## HfSe₃ (P2₁/m, no. 11), uniaxially strained by +1.5% along [010], zero transverse strain
rev-vdW-DF2 results
strain-induced change in total energy: 1.861 meV atom⁻¹
uniaxial stress (tension positive): 1.850 GPa

## CoGeV (Pnma, no. 62)
r2SCAN results
maximum distance from Co to its first-shell neighbors: 2.898 Å

## inverse spinel Ga₂NiO₄ (Imma, no. 74)
PBEsol results
lattice parameter a: 5.775 Å
unit cell dimension b: 5.915 Å
unit-cell edge length c: 8.250 Å
theoretical density: 6.179 g/cm³
mean nearest-neighbour distance: 1.912 Å

## Cu₂La₂O₅ (Pbam, no. 55)
r2SCAN results
volume per atom: 12.4 A^3/atom
measured: volume = 12.44 Å³/atom (10 K, diffraction)

## Fe₂InTi (P4/mmm, no. 123)
MACE-MPA-0 (machine-learned potential) results
volume per atom: 14.4 A^3/atom

## CH₆BF₄N₃ (R3m, no. 160)
PET-OMat-S+D3(BJ) (machine-learned potential) results
volume per atom: 9.3 A^3/atom
measured: volume = 9.73 Å³/atom (diffraction)

## ordered CaI₁.₅Br₀.₅ (P-3m1, no. 164)
optB88-vdW results
directional harmonic mean hole mass ⟨1/mh*⟩⁻¹: 0.659 m₀

## Mn2MoS4Se2 (P3m1)
WC results
theoretical band gap: 0.00 eV

## As₃Cs₂Mg₂P₃Zn₆ (C2, no. 5), ordered, space group C2, 67% unlike pairs
PET-OMat-S (machine-learned potential) results
volume per atom: 24.0 A^3/atom

## C₁₈H₁₂ClN₃O₃ (P-1, no. 2), P = 2 GPa
rVV10 results
theoretical minimum direct energy gap: 2.006 eV

## C₆H₃Cl₃ (C2/c, no. 15), (001) in-plane biaxial strain of -2.4%, no out-of-plane cell relaxation
rVV10 results
directional harmonic mean hole mass ⟨1/mh*⟩⁻¹: 1.654 m₀
strain-induced change in total energy: 2.060 meV atom⁻¹
average in-plane stress (tensile positive): -1.102 GPa

## Ir₆Nb₄Ta₃ (R-3m, no. 166)
PET-OMat-S (machine-learned potential) results
bulk elastic modulus: 248 GPa

## LiV₇ (I4/mmm, no. 139)
r2SCAN results
theoretical density: 5.680 g/cm³
mean nearest-neighbour distance: 2.538 Å
lattice parameter a: 4.219 Å
unit-cell edge length c: 11.94 Å
mean Li-site bond distance (CN = 8): 2.602 Å

## URe2 (Cmcm), +2% biaxial strain in the (001) plane
PBEsol results
density of states N(E) averaged over approximately EF ± 0.4 eV: 1.665 states/eV per atom
strain-induced change in total energy: 13.89 meV atom⁻¹
average in-plane stress (tensile positive): 6.170 GPa

## In₄SSeTe₂ (R3m, no. 160), +0.75% (0001) biaxial strain
HSE06+D3 results
lattice parameter a: 4.173 Å
unit-cell edge length c: 51.59 Å
theoretical density: 5.285 g/cm³
mean nearest-neighbour distance: 2.717 Å
shortest In–neighbor distance in the first coordination shell: 2.595 Å
maximum distance from In to its first-shell neighbors: 2.808 Å

## CoTi₈ (I4/mmm, no. 139), P = 12 GPa
SOGGA11 results
volume per atom: 15.6 A^3/atom

## ZrTi5AlAs2 (Amm2)
r2SCAN+SOC results
density of states N(E) averaged over approximately EF ± 0.2 eV: 0.402 states/eV per atom

## Fe₅MnPd₂ (Pmmm, no. 47), +1% (001) biaxial strain
r2SCAN results
volume per atom: 13.3 A^3/atom

## Mn₃Ni₅ (Cmmm, no. 65), uniaxial [010] strain of +1%
PBEsol results
net spin moment: 1.64 μB/atom

## AlGa₅N₃P₃ (Cm, no. 8)
PBEsol results
lattice parameter a: 11.51 Å
unit cell dimension b: 3.528 Å
unit-cell edge length c: 9.851 Å
theoretical density: 4.652 g/cm³
mean nearest-neighbour distance: 2.071 Å
lattice parameter β (conventional cell): 114.3 deg

## AlCl₆Sb (C2/m, no. 12), +1% (010) biaxial strain
r2SCAN50 results
theoretical band gap: 7.11 eV

## C₂H₁₂Ga₂N₂ (P2₁/c, no. 14), P = 1 GPa
HSE06+D3 results
lattice parameter a: 4.905 Å
unit cell dimension b: 7.062 Å
unit-cell edge length c: 10.27 Å
theoretical density: 2.111 g/cm³
mean nearest-neighbour distance: 1.228 Å
shortest N–neighbor distance in the first coordination shell: 1.019 Å

## rhombohedral perovskite CuLaO₃
PBEsol results
density of states N(E) averaged over approximately EF ± 0.2 eV: 0.268 states/eV per atom

## InPt₂ (Fm-3m, no. 225), P = 15 GPa
HSE06 results
theoretical band gap: 0.00 eV

## AlCoMg₂ (P6₃/mmc, no. 194)
SevenNet-l3i5 (machine-learned potential) results
formation energy per atom: -0.11 eV atom⁻¹

## HfOSe (P4/nmm, no. 129), -0.75% (110) biaxial strain
MACE-MPA-0 (machine-learned potential) results
volume per atom: 14.5 A^3/atom

## BGa₂Mn₂Y₂ (C2/m, no. 12)
r2SCAN results
theoretical band gap: 0.00 eV

## Co₃Sr (R-3m, no. 166)
PET-OMat-S (machine-learned potential) results
formation energy per atom: 0.16 eV atom⁻¹

## AuBiInNi₃ (P-6m2, no. 187)
r2SCAN results
formation energy per atom: 0.31 eV atom⁻¹

## AuMo₃ (Pm-3n, no. 223)
PBEsol results
volume per atom: 15.6 A^3/atom

## ordered Hf₀.₅Zr₀.₅N (C2/m, no. 12)
r2SCAN results
volume per atom: 11.8 A^3/atom

## PbSe₃Sn₂ (Immm, no. 71), +0.75% (001) biaxial strain
r2SCAN results
volume per atom: 28.2 A^3/atom